{"formula": "Ca1 O3 Ti1", "sg": "R3c", "xc": "r2SCAN", "V/N [A^3/atom]": 11.3, "observed": "Ca1 O3 Ti1 (Pnma): volume = 11.18 Å³/atom (298 K, diffraction)"}
{"formula": "Mo3 Na1 Se2 Tc3 Te6", "sg": "R3", "xc": "r2SCAN+rVV10", "V/N [A^3/atom]": 23.7}
{"formula": "Ge4 Nd1 O12 Sr3", "sg": "P4/mmm", "xc": "r2SCAN+rVV10", "V/N [A^3/atom]": 11.3}
{"formula": "Co2AlRh3Se2S6", "sg": "R-3m", "xc": "r2SCAN+rVV10", "V/N [A^3/atom]": 17.6}
{"formula": "Cs2PdP2", "sg": "Cmcm", "xc": "r2SCAN+rVV10", "V/N [A^3/atom]": 31.1}
{"formula": "Ba3 O2 Rb1", "sg": "Cmcm", "xc": "r2SCAN", "V/N [A^3/atom]": 54.4}
{"formula": "Al2 Ba1 Ga2 Se7", "sg": "Pmn2_1", "xc": "r2SCAN", "V/N [A^3/atom]": 26.7}
{"formula": "Na8InGa17(N3)8N18", "sg": "Pm", "xc": "r2SCAN", "V/N [A^3/atom]": 12.2}